First-principles data

Calculations on ordered CdSe0.25Te0.75 [Cm, #8] (under biaxial strain of +1.2% in the (100) plane) with PBE yield a volume per atom of 34.8 Å^3/atom.
With MACE-MPA-0 (machine-learned potential), we obtain for MnP-type CrP a volume per atom of 12.2 Å^3/atom. Experimentally, CrP (Pnma) has a volume of 12.47 Å³/atom (diffraction).
Calculations on Al1 Au1 La2 Se5 [P3m1, #156] with PBEsol (remark: doubtful: it includes the strain energy of another functional's geometry) yield a heat of formation of -1.09 eV atom⁻¹.
With PET-OMat-S (machine-learned potential), we obtain for Ag5 Au1 Sn2 [Pm, #6] (remark: without LO-TO splitting) an ω_max(Γ) of 137 cm-1.
With PBE+D3(BJ), we obtain for Zn4SSe3 [Cc] (remark: doubtful: it includes the strain energy of another functional's geometry) a heat of formation of -0.71 eV atom⁻¹.
With PBEsol, we obtain for BiVO4 [Cmmm] a volume per atom of 12.7 Å^3/atom. When BiVO4 (Pbcn) is measured, the volume is 13.51 Å³/atom (diffraction).
With r2SCAN, we obtain for Si2 Ti1 V1 [Cmmm, #65] (uniaxial strain ∥ [001]: +3%) a distance from silicon to the furthest atom in its first coordination sphere of 2.888 angstrom and an average transverse strain of -1.200 %.
With WC+SOC, we obtain for In [Pm-3m, #221] a near-Fermi-level density of states (DOS, window half-width ≈ 0.2 eV) of 0.564 states/eV per atom and a ⟨v_F⟩ of 12.91 10⁵ m/s.
With SevenNet-l3i5 (machine-learned potential), we obtain for Ge2 Si2 V3 Zr1 [Pm, #6] a heat of formation of -0.39 eV atom⁻¹.
Calculations on Fe1 Ru1 [Cmmm, #65] with PBEsol yield a total magnetic moment per atom of 1.69 Bohr magnetons per atom.
Calculations on C1 N1 Ta1 Zr1 [R3m, #160] with PBEsol yield a ρ_calc of 10.83 g cm⁻³, a mean nearest-neighbor separation of 2.221 angstrom, a cell parameter a of 3.180 angstrom, a lattice constant c of 15.67 angstrom and a mean distance between the zirconium site and the 6 closest atoms of 2.295 angstrom.
Calculations on a sheet of GaS (-1.5% uniaxial strain in its plane, at right angles to a shortest lattice vector) with PBEsol yield an elastic strain energy of 1.835 meV atom⁻¹ and an in-plane uniaxial stress (+ tensile, − compressive) of -1.304 N/m.
With PBEsol, we obtain for Ga5 In1 P6 [P3m1, #156] a ρ_calc of 4.297 g cm⁻³, a mean nearest-neighbor separation of 2.370 angstrom, a cell parameter a of 3.880 angstrom, a lattice constant c of 19.25 angstrom and a mean distance between the phosphorus site and the 4 closest atoms of 2.387 angstrom.
With PBE, we obtain for ordered InP0.5As0.25Sb0.25 [Pmm2, #25] (uniaxial [010] strain of +2.25%, laterally clamped) an elastic strain energy of 3.741 meV atom⁻¹ and a uniaxial stress σ (positive in tension) of 1.842 GPa.
Calculations on 2H-WSSe [P6_3mc, #186] with PBE+D3(BJ) yield a volume per atom of 18.6 Å^3/atom.
Calculations on ordered W0.75Mo0.25B2 [P3m1, #156] with MACE-MPA-0 (machine-learned potential) yield a volume per atom of 9.3 Å^3/atom.
Calculations on HfTiO4 [Pmmm] with rev-vdW-DF2 yield a calculated E_gap of 1.85 eV. Experimentally, HfTiO4 (orthorhombic, Pbcn) has an optical gap of 3.42 eV (nanostructure, nanocrystalline sputtered film, allowed indirect transition, optical transmission).
Calculations on ordered Cd0.625Zn0.375S0.875Se0.125 [R3m, #160] with PBE+D3 yield a calculated minimum direct band gap of 1.135 eV.
Calculations on Bi1 K1 O6 Sn2 [Pmm2, #25] with r2SCAN+rVV10 yield a calculated minimum direct band gap of 2.424 eV.
With PBE, we obtain for Zn2SSe [P3m1] (+0.75% uniaxial strain along [11-20]) a cell parameter a of 3.947 angstrom, a lattice constant c of 6.476 angstrom, a ρ_calc of 4.572 g cm⁻³, a mean nearest-neighbor separation of 2.392 angstrom, a minimum first-shell coordination distance d_min of Zn of 2.361 angstrom and a distance from zinc to the furthest atom in its first coordination sphere of 2.489 angstrom.
With PBE, we obtain for Co3 Li4 Mn1 O8 [C2/m, #12] (remark: doubtful: the average over energy may be far from the value at the Fermi level itself, and can even change the other way) a near-Fermi-level density of states (DOS, window half-width ≈ 0.4 eV) of 0.261 states/eV per atom and a spin polarization around the Fermi energy of 5.95 %.
With revPBE, we obtain for alpha-Ta2C [P-3m1] (-1.5% biaxial strain in the (0001) plane) a calculated E_gap of 0.00 eV. In experiments on unstrained Ta2C (P-3m1), the band gap is 0 eV (a metal, no gap).
With r2SCAN+rVV10, we obtain for Al1 Li2 Tl1 [Fm-3m, #225] (remark: doubtful; without LO-TO splitting) an ω_max(Γ) of 330 cm-1.
Calculations on ordered Ba0.25Ca0.75O [C2/m, #12] (under biaxial strain of -1.5% in the (010) plane) with rigid-ion Morse (force field) yield a volume per atom of 14.9 Å^3/atom.
Calculations on Al1 In1 N3 Sc1 [C2/m, #12] (C2 configuration, 57% heteroatomic pairs) with PET-OMat-S (machine-learned potential) yield a compression modulus of 199 GPa.
Calculations on Al3PAs2 [P3m1] (+1.5% biaxial strain in the (0001) plane, other dimensions held) with GFN1-xTB (tight binding) yield an elastic strain energy of 4.765 meV atom⁻¹ and a mean biaxial stress (tension positive) of 2.273 GPa.
Calculations on Fe1 Ge1 Ni1 [P6_3/mmc, #194] (under biaxial strain of +2.4% in the (11-20) plane) with MACE-MPA-0 (machine-learned potential) yield an elastic strain energy of 8.845 meV atom⁻¹ and a mean biaxial stress (tension positive) of 4.519 GPa.
Calculations on PbSiO4 [Cmmm] with LDA (VWN) yield a calculated E_gap of 0.22 eV.
Calculations on an isolated sheet of Bi1 Sb1 Se1 Te2 (biaxially strained in plane by +2%) with HSE06 yield a calculated E_gap of 0.97 eV.
With rev-vdW-DF2, we obtain for WMo3Se2Te6 [P-6m2] (+3.38% shear strain between [11-20] and [1-100]) an elastic strain energy of 4.645 meV atom⁻¹ and a τ_shear of 1.823 GPa.
Calculations on ordered W0.25Mo0.75 [R-3m, #166] with PET-OMAD-S (machine-learned potential) yield a heat of formation of 0.00 eV atom⁻¹.
Calculations on Co1 Ru1 Si2 [P4/mmm, #123] (pressure: 9 GPa) with PBEsol yield a near-Fermi-level density of states (DOS, window half-width ≈ 0.2 eV) of 0.438 states/eV per atom.